Formula & Symmetry & System & Theory & Remark & Result & observed \\
\hline
B2 VRu & Pm-3m & - & DFT (PBEsol) & - & V/N 13 Å3/atom & volume 13.37 Å³/atom (diffraction) \\
CuGeAsS & R3m & - & SCAN+rVV10 & - & computed bandgap energy 0.0 eV & - \\
Cr3Si-type Nb3Pt & - & - & r2SCAN meta-GGA & - & ΔEf -0.5 eV per atom & - \\
Mg2Cd2CoCu3 intermetallic & P4mm & (1+1) SL & PBEsol+SOC & - & DOS near EF (about ±0.4 eV) 0.496 states/eV per atom; largest atomic spin magnetic moment 1.010 μ_B; maximum absolute local orbital moment 0.112 μ_B & - \\
NpAlGa intermetallic & P6/mmm & (1+1) SL & DFT (PBEsol) & - & DOS near EF (about ±0.4 eV) 1.576 states/eV per atom; near-EF spin polarization 39.68 %; Hill shear modulus 43.70 GPa; isotropic Young's modulus in the Voigt–Reuss–Hill (VRH) scheme 112.3 GPa; elastic stiffness coefficient c11 129.3 GPa; elastic stiffness coefficient c12 91.42 GPa & - \\
Li2Au2SeS & Amm2 & (1+1) SL & rSCAN & doubtful: it includes the strain energy of another functional's geometry & ΔEf -0.7 eV per atom & - \\
Hf2GaB & R3m & - & DFT (PBEsol) & - & V/N 17 Å3/atom & - \\
PdNiSi & P4/nmm & - & r2SCAN+rVV10 & - & DOS near EF (about ±0.4 eV) 0.164 states/eV per atom & - \\
SrCaMo2O8 & P-1 & 2 + 2 superlattice & r2SCAN+rVV10 & - & computed bandgap energy 3.9 eV & - \\
VWBC & Pmn21 & 1 + 1 superlattice & r2SCAN meta-GGA & - & crystallographic density Dx 10.26 g cm⁻³; mean nearest-neighbour distance 2.076 Å; unit-cell edge length a 3.001 Å; unit-cell parameter b 5.819 Å; c-axis length 4.777 Å; mean interatomic distance between carbon and its 6 nearest neighbouring atoms 2.155 Å & - \\
CaMgGeSiN4 & P1 & (2+2) SL & HSE06 hybrid DFT & - & mean interatomic distance between magnesium and its 4 nearest neighbouring atoms 2.204 Å & - \\
InAl2NP2 & P3m1 & - & r2SCAN meta-GGA & - & ΔEf -0.6 eV per atom & - \\
KRbCu2C4 (potassium rubidium copper carbide) & P4/mmm & (2+2) SL & r2SCAN meta-GGA & - & ΔEf 0.2 eV per atom & - \\
Nb2Mo5W5 & P2/c & 2 + 2 superlattice & PET-OMat-S (machine-learned potential) & - & bulk modulus 255 GPa & - \\
Co4Ag2AlSn intermetallic & P4/mmm & (2+2) SL & DFT (PBEsol) & - & ΔEf 0.1 eV per atom & - \\
SrY2Se2S2 & P2/m & (3+3) SL & MS2 & - & me* 0.46 mₑ & - \\
TaSeS & R3m & (1+1) SL & SCAN+rVV10 & - & V/N 21 Å3/atom & - \\
rutile-type ZrO2 & - & - & r2SCAN meta-GGA & - & V/N 13 Å3/atom & ZrO2 (P21/c): volume 11.72 Å³/atom (diffraction) \\
ErIrSi3 (erbium iridium silicide) & I4mm & - & BEEF-vdW & - & ΔEf -0.7 eV per atom & - \\
IrCo4Ni & C2 & - & r2SCAN meta-GGA & doubtful: it includes the strain energy of another functional's geometry & ΔEf 0.0 eV per atom & - \\
CdY3Al2 & P4/mmm & - & PET-OMat-S (machine-learned potential) & - & ΔEf -0.4 eV per atom & - \\
Cr4AsP & P4/mmm & (1+1) SL & PBEsol+DMFT & not the ground state & highest long-lived on-site d-electron moment in the paramagnetic (PM) phase 2.021 μ_B; maximum instantaneous local moment of a d shell 2.734 μ_B & - \\
SrCaAg2As2 (strontium calcium silver arsenide) & P-3m1 & - & AM05 & - & V/N 23 Å3/atom & - \\
TaNbCSe2 & - & nanosheet & HSE06+D3(BJ) & - & computed bandgap energy 0.0 eV & - \\
Ni6SiGe & R-3m & (2+2) SL & r2SCAN meta-GGA & - & V/N 11 Å3/atom & - \\
Rb4ZnCdPbSn & Cm & - & HSE06 hybrid DFT & - & ΔEf -0.2 eV per atom & - \\
CrB-type YGe & Cmcm & - & r2SCAN meta-GGA & - & DOS near EF (about ±0.4 eV) 0.469 states/eV per atom & - \\
Mo2CoPt & I4/mmm & - & EAM (force field) & - & bulk modulus 167 GPa & - \\
W2IrPt5 & Amm2 & - & PET-OMat-S (machine-learned potential) & - & bulk modulus 278 GPa & - \\
TaMoRhCu5 intermetallic & Cm & (2+2) SL & DFT (PBEsol) & - & DOS near EF (about ±0.4 eV) 0.784 states/eV per atom & - \\
Ca2PdIrIn intermetallic & Pmmm & (1+1) SL & DFT (PBEsol) & - & ΔEf -0.6 eV per atom & - \\
CrMnAs2 & Pmn21 & - & r2SCAN meta-GGA & - & magnetization M 1.0 μB per atom & - \\